Calculated properties

crystal & space group & case & functional & E$_{vac}$ − E$_{CBM}$ [eV] & expt. \\
\hline
β-PbO & Pbcm & sheet, 2 layers & PBE+D3(BJ) & 2.3 & - \\
α-GeSe & Pnma & two-dimensional (2D) nanosheet, 3 layers & LDA & 3.8 & GeSe (Pnma): electron affinity 4.27 eV (ionisation energy less the band gap) \\
InScY$_{2}$N$_{4}$ (010) surface & C2/m & 8.4 Å film & PBEsol & 3.1 & - \\
GeSiO$_{4}$ (110) surface & I4$_{1}$md & 4.3 Å film & r2SCAN+rVV10 & 5.1 & - \\
4H-SiC (10-10) surface & P6$_{3}$mc & 10.7 Å film, hydrogen-capped & RPBE & 2.4 & - \\
ZnMgO$_{2}$ (010) surface & Cm & 4.9 Å film & LDA & 3.7 & - \\
Al2NP & P3m1 & (11-20) surface, 7.0 Å film & LDA & 3.8 & - \\
Al$_{2}$SeS (100) surface & Pmn2$_{1}$ & 5.6 Å film & LDA & 4.7 & - \\